First-principles data

According to HSE06@PBE, GeSiO4 (C2) (+1.2% uniaxial deformation along [100]) has a theoretical E_g^dir of 5.684 eV.
According to HSE06@PBE, CdHgZnS3 (P3m1) has a theoretical E_g^dir of 1.512 eV.
At the PBE level, NaLiAs2F12 (R-3m) (at 4.5 GPa) shows a theoretical E_g^dir of 5.065 eV.
According to HSE06, a sheet of As2Sb2SeTe5 has a theoretical E_g^dir of 0.806 eV.
According to HSE06@PBE, ZrSi2N4 (P21/m) has a theoretical E_g^dir of 3.286 eV.
At the HSE03 level, CdHg5S6 (Pm) shows a theoretical E_g^dir of 0.402 eV.
At the PBEsol level, InSbTe3 (Cm) shows a theoretical E_g^dir of 0.631 eV.
According to r2SCAN, GeSi5 (P3m1) has a theoretical E_g^dir of 1.681 eV.
According to GW (G0W0 from PBE), lutetium fluoride (P-3m1) (remark: doubtful: a single step from semilocal orbitals may not be sound here) has a theoretical E_g^dir of 7.547 eV.
At the r2SCAN level, rhombohedral perovskite lanthanum aluminate (+3% (0001) biaxial strain) shows a theoretical E_g^dir of 4.419 eV. In the lab, unstrained LaAlO3 (R-3c) shows a band gap of 5.6 eV (single crystal, optical measurement).
At the LDA level, Sn4S5Se3 (R3m) (+0.8% (0001) biaxial strain) shows a theoretical E_g^dir of 0.488 eV. Experimentally, unstrained SnS1.25Se0.75 (alloy, P-3m1) has an optical gap of 1.71 eV (300 K, piezoreflectance).
At the HSE03 level, Cs3ClBr2 (P-6m2) shows a theoretical E_g^dir of 5.227 eV.